Simulation summary

At the DFT-r2SCAN level, PbCsCl2F (No. 65) (remark: doubtful: it includes the strain energy of another functional's geometry) shows a ΔE_mix vs. Amm2 CsPbF3 and Amm2 CsPbCl3 of 10.91 meV atom⁻¹. According to DFT-PBE, a sheet of Sc3Sb3Se2STe6 (remark: doubtful) has an electron affinity of 2.68 eV. According to PBE+rVV10L, a two-dimensional structure of VReS3Te (No. 31) (1L nanosheet) (remark: doubtful) has an electron affinity of 3.80 eV. At the DFT (LDA) level, Bi substituting for Ge (site 6 of 6) in Ge3C (P3m1) (1 in 24) (remark: doubtful: it includes the strain energy of another functional's geometry) shows an energy of substitution of 1.70 eV. According to PBE+D3(BJ), a Mg-for-Ga substitution (site 3 of 4) in ordered In0.5Ga0.5Se (No. 6) (site fraction 1/8) has a unit cell dimension a of 8.363 Å, a b lattice parameter of 3.926 Å, a unit-cell parameter c of 13.63 Å, an average nearest-neighbor distance at the 4-coordinate dopant site of 2.609 Å and a relative change in volume per atom of 0.170 %. At the DFT (LDA) level, NiCdS2 (No. 156) shows a highest spin magnetic moment among all atomic sites of 0.707 Bohr magnetons. At the PET-MAD-S 1.6 (machine-learned potential) level, ZrP2 (No. 62) shows an atomic volume of 16.8 Å³ per atom. When it is measured, the volume is 16.69 Å³/atom (diffraction). According to rev-vdW-DF2, a sheet of Ga2PBr has a work function Φ of 5.52 eV.